Calculated properties

crystal & space group & case & theory & remark & result & measured \\
\hline
Al1 Ga2 Ta1 & I-4m2 & (1 0 0) slab, 3.8 Å slab & GGA-PBE & doubtful: it includes the strain energy of another functional's geometry & surface energy σ 1.8 J/m2 & - \\
InGaSe2 & P-6m2 & Mg substituting for Ga, 1 in 8 & PBE+D3(BJ) & - & lattice parameter along the a axis 3.930 Å; unit-cell parameter c 16.12 Å; mean dopant-site bond length (CN = 4) 2.566 Å; per-atom volume change ΔV/V0 0.292 % & - \\
CdI2 & R3m & sheet, 1 layer & SevenNet-l3i5 (machine-learned potential) & doubtful: it includes the strain energy of another functional's geometry & E_form -0.7 eV/atom & - \\
Mg1 O2 Zn1 & P4/mmm & (1 1 0) slab, 4.3 Å slab & PBE0@PBE & - & calculated minimum direct band gap 4.716 eV & Mg1 O2 Zn1 (alloy, P63mc): band gap 4.5 eV (film) \\
Ag1 Li1 Ta2 Te6 & C2/m & - & GGA-PBEsol & - & lowest zone-center optical phonon frequency (negative if imaginary) -45.12 cm^-1 & - \\
Al1 Ga3 N6 Sc2 & Cm & - & GGA-PBEsol & - & mean atomic volume 12 Å³/atom & - \\
Hf1 O6 Sr2 Zr1 & I4/m & (1 0 0) slab, 5.7 Å slab & MACE-MPA-0 (machine-learned potential) & - & surface energy σ 0.9 J/m2 & - \\
O4 Ta1 W1 & Cmmm & - & DFT-LDA & - & bulk modulus K 308 GPa & - \\
pyrite-type PtP2 & Pa-3 & neutral P vacancy, 24-atom cell, Pt-rich & revTPSS & doubtful: it includes the strain energy of another functional's geometry & defect formation energy 2.7 eV & - \\
C1 N1 Nb1 Ta1 & P3m1 & (11-20) slab, 9.0 Å slab & r²SCAN & - & surface energy σ 3.1 J/m2 & - \\
K3 Na1 O6 Se2 & P-3 & - & r2SCAN+D3(BJ) & - & CBM effective mass 1.34 m_0 & - \\
Si1 Sn1 & P1 & - & DFT-LDA & - & DOS within ~0.4 eV of EF 0.111 states/eV per atom & - \\
wurtzite zinc(II) oxide & P6_3mc & (10-10) slab, 11.4 Å slab & HSE & - & CBM depth below vacuum 4.5 eV & electron affinity 4.6 eV ((10-10) face) \\
As1 Ga1 In4 P1 Sb3 & Cm & - & GGA-PBEsol & - & E_mix (ref. In4GaAs2Sb3 and In4GaP2Sb3, both Cm) 0.034 meV per atom & - \\
Mo1 S4 W1 & Pmma & neutral sulfur vacancy (VS) (next to 1 Mo and 2 W), 24-atom simulation cell, with respect to the elemental phases & GGA-PBEsol & doubtful: it includes the strain energy of another functional's geometry & defect formation energy 3.5 eV & - \\
Cd1 Se3 Zn2 & Imm2 & (0 1 0) slab, 6.2 Å slab & PBEsol+D3(BJ) & - & IP 5.6 eV & - \\
pyrite-type nickel disulfide & - & (0 0 1) slab, 11.0 Å slab & GGA-PBE & - & vacuum work function 4.8 eV & - \\
B1 Mo1 W1 & P3m1 & neutral boron vacancy (VB), 27-atom simulation cell, with respect to the elemental phases & BLYP & doubtful: it includes the strain energy of another functional's geometry & defect formation energy 1.4 eV & - \\
silver tetrathiophosphate (Ag3PS4) & Pmn2_1 & (1 0 0) slab, 11.3 Å slab & HSE06@PBE & - & CBM depth below vacuum 3.4 eV & - \\
As1 P1 Ta2 & Imm2 & (0 1 0) slab, 3.4 Å slab & GGA-PBE & - & average nearest-neighbour interatomic distance 2.462 Å; distance between the top and bottom atomic planes of the slab 4.804 Å; minimum interatomic distance 2.424 Å & - \\
InGaSb2 & P3m1 & (11-20) surface, 6.8 Å film & GGA-PBE & - & average nearest-neighbour interatomic distance 2.727 Å; distance between the top and bottom atomic planes of the slab 5.174 Å; minimum interatomic distance 2.658 Å & - \\
rutile VO2 & P42/mnm & (001) surface, 5.6 Å film & GGA-PBE & doubtful: it includes the strain energy of another functional's geometry & surface energy σ 0.9 J/m2 & - \\
chalcopyrite zinc silicon phosphide & - & (1 1 0) slab, 9.5 Å slab & r²SCAN & - & CBM depth below vacuum 4.6 eV & - \\
HfTiN2 & P4/mmm & W substituting for Ti, 1 in 8 & DFT-LDA & - & substitution energy E_sub 3.5 eV & - \\
Ga2AlN3 & P3m1 & (11-20) surface, 4.8 Å film & r2SCAN+rVV10 & - & CBM depth below vacuum 4.1 eV & - \\
2H-aluminium phosphide & - & neutral hydrogen interstitial defect (H(i)), 36-atom cell, P-rich growth conditions & PET-OMat-S (machine-learned potential) & - & defect formation energy 1.4 eV & - \\
La1 Pd2 Sb2 & P4/nmm & (1 0 0) slab, 9.4 Å slab & r2SCAN+rVV10 & - & DOS within ~0.2 eV of EF 0.514 states/eV per atom & - \\
chalcopyrite BeSiAs2 & I-42d & - & PET-OMat-S (machine-learned potential) & - & Hill-averaged shear modulus GH 55.12 GPa; Hill Young's modulus EH 133.3 GPa; C11 128.6 GPa; C12 49.80 GPa; C13 49.66 GPa; C33 131.7 GPa & - \\
Bi2 Ge1 Te4 & - & neutral germanium vacancy (VGe) in a sheet, supercell of 28 atoms at an in-plane biaxial strain of +1%, chemical potentials of the pure elements & PET-OMat-S (machine-learned potential) & - & defect formation energy 0.6 eV & - \\
Ni3 Sb2 Sn2 & C2/m & (0 0 1) slab, 5.1 Å slab & vdW-DF-cx & doubtful: it includes the strain energy of another functional's geometry & surface energy σ 1.1 J/m2 & - \\
Cr1 Mo2 N4 Ta1 & P-6m2 & neutral chromium vacancy (VCr), 32-atom simulation cell, with respect to the elemental phases & AM05 & doubtful: it includes the strain energy of another functional's geometry & defect formation energy 2.2 eV & - \\
boron antimonide (BSb) & F-43m & neutral antimony vacancy (VSb), simulation box of 32 atoms & GGA-PBEsol & - & calculated maximum bandgap in the neighbourhood of the Fermi energy 0.300 eV; calculated energy gap between occupied and unoccupied states 0.000 eV & - \\